Task: estimate the rVV10 result for Cu2InBi2Se2O4 (I4/mmm, #139).
Answer: cell parameter a 3.878 Å and length of lattice vector c 25.10 Å

Task: estimate the DFT-HSE06 result for the S_Se defect (site 2 of 3) in Pb4SnSe5 (R-3m, #166) (20% S substitution).
Answer: cell parameter a 4.313 Å, length of lattice vector c 52.85 Å, mean distance between the dopant and its 6 nearest neighbours 3.002 Å and per-atom volume change ΔV/V_0 -1.992 %

Q: What does DFT-r2SCAN give for Te substituting for Si in Ba3SiO5 (I4/mcm) (1 in 4)?
A: The cell parameter a is 7.346 Å, the length of lattice vector c is 11.59 Å, the mean distance between the dopant and its 4 nearest neighbours is 1.946 Å and the per-atom volume change ΔV/V_0 is 4.098 %.

Q: What does DFT-PBEsol give for the Si_Al defect (14-fold site) in NpFe4Al8 (I4/mmm, #139) (12.5% Si substitution)?
A: The cell parameter a is 8.549 Å, the length of lattice vector c is 4.935 Å, the mean distance between the dopant and its 14 nearest neighbours is 2.808 Å and the per-atom volume change ΔV/V_0 is -1.705 %.

Q: What does DFT-r2SCAN give for the Co_Al defect (site 2 of 2) in D022 NbAl3 (substitution level 1/27)?
A: The cell parameter a is 3.823 Å, the length of lattice vector c is 8.597 Å, the mean distance between the dopant and its 12 nearest neighbours is 2.764 Å and the per-atom volume change ΔV/V_0 is -0.377 %.

Task: estimate the r2SCAN+D3(BJ) result for AuSe6Br2 (P-1, #2).
Answer: cell parameter a 4.313 Å, unit-cell parameter b 7.754 Å and length of lattice vector c 8.025 Å

Task: estimate the DFT-r2SCAN result for the In_Pb defect (next to 2 S and 4 Se) in Pb7S2Se2Te3 (P-1, #2) (substitution level 1/14).
Answer: cell parameter a 4.399 Å, unit-cell parameter b 9.958 Å, length of lattice vector c 10.80 Å, mean distance between the dopant and its 6 nearest neighbours 2.971 Å and per-atom volume change ΔV/V_0 -1.000 %

Task: estimate the DFT-PBEsol result for Mn2GaGe (I4mm, #107).
Answer: cell parameter a 2.709 Å, length of lattice vector c 14.24 Å, density ρ 8.016 g/cm^3, avg. NN distance r_NN 2.419 Å and minimum atomic pair distance r_min 2.337 Å

Task: estimate the DFT-HSE06 result for Ag3AsS4 (Pmn2_1, #31).
Answer: cell parameter a 7.918 Å, unit-cell parameter b 6.994 Å and length of lattice vector c 6.663 Å
When it is measured, a = 7.801, b = 6.973, c = 6.567 Å (diffraction, on the paper's own axes).

Task: estimate the DFT-r2SCAN result for the Al_Si defect (site 4 of 5) in ordered Sn0.0625Si0.4375Ge0.5 (Pmm2, #25) (substitution level 1/14).
Answer: cell parameter a 3.975 Å, unit-cell parameter b 7.892 Å, length of lattice vector c 11.34 Å, mean distance between the dopant and its 4 nearest neighbours 2.469 Å and per-atom volume change ΔV/V_0 0.548 %

Q: What does DFT-r2SCAN give for Mg3Al (Fmmm)?
A: The cell parameter a is 6.179 Å, the unit-cell parameter b is 6.181 Å, the length of lattice vector c is 8.619 Å, the density ρ is 2.016 g/cm^3, the avg. NN distance r_NN is 3.069 Å and the Mg–neighbour distance averaged over the 12 closest atoms is 3.076 Å.

Task: estimate the r2SCAN+D3(BJ) result for the O_F defect (site 2 of 6) in BaRh2F12 (P-1, #2) (substitution level 1/24).
Answer: cell parameter a 4.876 Å, unit-cell parameter b 4.896 Å, length of lattice vector c 8.892 Å, avg. dopant–NN distance 1.748 Å and per-atom volume change ΔV/V_0 0.109 %

Task: estimate the DFT-r2SCAN result for the Sb_P defect (site 1 of 8) in ordered In0.375Al0.625P (R3m, #160) (substitution level 1/24).
Answer: cell parameter a 3.999 Å, length of lattice vector c 78.70 Å, mean distance between the dopant and its 4 nearest neighbours 2.667 Å and per-atom volume change ΔV/V_0 1.411 %

Q: What does DFT-PBEsol give for the Sr_Ca defect in CaLaCo4 (F-43m, #216) (substitution level 1/4)?
A: The cell parameter a is 7.142 Å, the mean distance between the dopant and its 16 nearest neighbours is 3.034 Å and the per-atom volume change ΔV/V_0 is 1.607 %.

Q: What does DFT-r2SCAN give for F substituting for O in CsK4CuO2Se (P4/mmm) (1 in 8)?
A: The cell parameter a is 5.325 Å, the length of lattice vector c is 9.328 Å, the avg. dopant–NN distance is 1.882 Å and the per-atom volume change ΔV/V_0 is 0.987 %.

Task: estimate the DFT-r2SCAN result for substitutional vanadium on the lanthanum site in anti-ThCr2Si2-type La2BiO2 (substitution level 1/10).
Answer: cell parameter a 4.021 Å, length of lattice vector c 14.21 Å, mean distance between the dopant and its 4 nearest neighbours 1.974 Å and per-atom volume change ΔV/V_0 -2.886 %

Q: What does DFT-PBEsol give for the Ag_Ni defect (site 3 of 3) in Sc3Ni7B2 (C2/m, #12) (substitution level 1/21)?
A: The cell parameter a is 8.476 Å, the unit-cell parameter b is 4.900 Å, the length of lattice vector c is 7.480 Å, the mean distance between the dopant and its 2 nearest neighbours is 2.233 Å and the per-atom volume change ΔV/V_0 is 1.971 %.

Task: estimate the DFT-r2SCAN result for ordered SrS0.25Se0.75 (P2/c, #13).
Answer: cell parameter a 7.615 Å, unit-cell parameter b 8.794 Å and length of lattice vector c 7.613 Å

Q: What does DFT-r2SCAN give for the Pb_Al defect (site 3 of 5) in Ba2Al7Ge (P-4m2, #115) (substitution level 1/28)?
A: The cell parameter a is 4.665 Å, the length of lattice vector c is 11.01 Å, the mean distance between the dopant and its 4 nearest neighbours is 2.806 Å and the per-atom volume change ΔV/V_0 is 1.404 %.

Q: What does DFT-r2SCAN give for the Zn_Au defect in LaAu2Ge2 (I4/mmm, #139) (substitution level 1/10)?
A: The cell parameter a is 4.445 Å, the length of lattice vector c is 10.53 Å, the mean distance between the dopant and its 4 nearest neighbours is 2.603 Å and the per-atom volume change ΔV/V_0 is -0.599 %.

Q: What does DFT-HSE06 give for RbBaRhF6 (F-43m, #216)?
A: The cell parameter a is 8.345 Å.

Task: estimate the DFT-r2SCAN result for the Ge_Si defect in In2Si2O7 (Fd-3m, #227) (substitution level 1/8).
Answer: cell parameter a 9.471 Å, mean distance between the dopant and its 6 nearest neighbours 1.882 Å and per-atom volume change ΔV/V_0 1.249 %

Task: estimate the DFT-HSE06 result for As substituting for Sb (site 1 of 3) in Al2PSb (Cm) (5.56% As).
Answer: cell parameter a 13.59 Å, unit-cell parameter b 4.100 Å, length of lattice vector c 11.60 Å, mean distance between the dopant and its 4 nearest neighbours 2.471 Å and per-atom volume change ΔV/V_0 -0.679 %

Task: estimate the DFT-HSE06 result for the Fe_Mn defect in LaMnF5 (C2/c, #15) (substitution level 1/4) (remark: not the ground state).
Answer: cell parameter a 9.485 Å, unit-cell parameter b 6.975 Å, length of lattice vector c 8.048 Å, mean distance between the dopant and its 6 nearest neighbours 2.094 Å and per-atom volume change ΔV/V_0 -0.693 %